First-principles data

Compound; Symmetry; System; experiment; Functional; Result
ordered In₀.₅Sc₀.₅N; C2/m; -; -; PET-OMAD-S (machine-learned potential); mean atomic volume 11.9 Å3/atom
beta-WB; Cmcm; -; WB (I41/amd): volume = 10.27 Å³/atom (diffraction); PBEsol; mean atomic volume 10.3 Å3/atom
ordered In₀.₅GaAl₀.₅O₃; R3; -; -; HSE06@PBE; computed minimum direct band gap 4.439 eV
Hg3Zn3SeTe5; P3m1; +1.5% biaxial strain in the (0001) plane; -; r2SCAN; "strain energy per atom 3.424 meV atom⁻¹; mean in-plane stress σ∥ (positive = tensile) 1.197 GPa"